Compound, Space group, Case, Method, Remark, Result, lab value
Al3 Sc1 Zn2, P6/mmm, -, HSE06, without LO-TO splitting, top optical phonon 429 cm-1, -
Sc2Ni2Si, Immm, -2.25% biaxial strain in the (001) plane, PBEsol, -, "density of states within about 0.2 eV of the Fermi level 0.835 states/eV per atom; energy relative to the unstrained cell 13.15 meV/atom; mean in-plane stress, positive in tension -6.407 GPa", -
In2 S2 Te2 Zn1, P1, -, PBEsol, doubtful, static permittivity 12.3, -
MgCd5S4TeSe, Cm, -, WC, -, volume 26.2 Å³/atom, -
Ca2Al3GaTe8, Pm, -, PBEsol, -, volume 30.4 Å³/atom, -
Pb4SSeTe2, R-3m, -, r2SCAN, -, volume 31.3 Å³/atom, -
Li2 Na2 O4 Sn1, C2/m, -1.5% uniaxial strain along [100], PBEsol, -, static permittivity 7.7, -
VW2C2N, Amm2, on the lattice of NbW2C2N, r2SCAN, -, mean distance to the nearest neighbour 2.206 Å; mean distance from the V site to its 6 nearest neighbours 2.204 Å, -
TaMoIr2, I-4m2, -, r2SCAN, -, volume 15.4 Å³/atom, -
Fr1 I4 Rb3, Cmmm, -, r2SCAN+D3(BJ)-ATM, -, computed band gap 4.34 eV, -
S1 Se3 Sr6 Te2, C2/m, -, r2SCAN+SOC, -, volume 32.6 Å³/atom, -
ZrPt5As, P4/mmm, -, OFR2, -, density of states within about 0.2 eV of the Fermi level 0.390 states/eV per atom, -
Ta4NbW5, P4/mmm, -, MS1, -, volume 16.5 Å³/atom, -
Al2 Se2 Te1, I41md, -1.5% uniaxial strain along [100], rSCAN, -, "energy relative to the unstrained cell 1.369 meV/atom; uniaxial stress, positive in tension -0.900 GPa", -
rock-salt lead monotelluride, -, +1.2% uniaxial strain along [111], r2SCAN, -, volume 35.0 Å³/atom, unstrained PbTe (Fm-3m): volume = 29.18 Å³/atom (diffraction)
Ga1 Te3 Y1, Cmc21, -, PET-MAD-S 1.6+D3(BJ) (machine-learned potential), -, volume 33.7 Å³/atom, -
Al5 Co4 Ta1, P4/mmm, -, PBEsol, -, bulk modulus 186 GPa, -
Ni3 O5 Se1, R3, -, rVV10, -, density of states within about 0.4 eV of the Fermi level 0.623 states/eV per atom; spin polarisation near the Fermi level 0.89 %; highest zone-centre vibration of the computed cell 628.2 cm⁻¹; largest spin moment on one atom 0.460 μB, -
Hf2NbGa, P4/mmm, -, HISS, -, computed band gap 0.00 eV, -
Hf2 S2 Se4 Sn1, P3m1, +3% biaxial strain in the (0001) plane, r2SCAN+D3(BJ), -, strain normal to the (0001) plane -1.712 %, -
Cs1 Rb3 Te2, P-4m2, -, PET-OMat-S (machine-learned potential), -, bulk modulus 11 GPa, -
As1 Au2 Cu1 Te4, I-42m, -, MACE-MPA-0 (machine-learned potential), -, energy of formation -0.03 eV/atom, -
copper aluminum dioxide, I-42d, -, r2SCAN, -, density 4.658 g/cm³; mean distance to the nearest neighbour 1.852 Å; lattice constant a 4.551 Å; lattice constant c 8.438 Å; mean distance from the Al site to its 4 nearest neighbours 1.765 Å, "CuAlO2 (delafossite, R-3m): density = 5.06 g/cm³"
Cl1 Lu1 Mo1 O4, P-1, -, PET-MAD-S 1.6 (machine-learned potential), -, volume 16.7 Å³/atom, -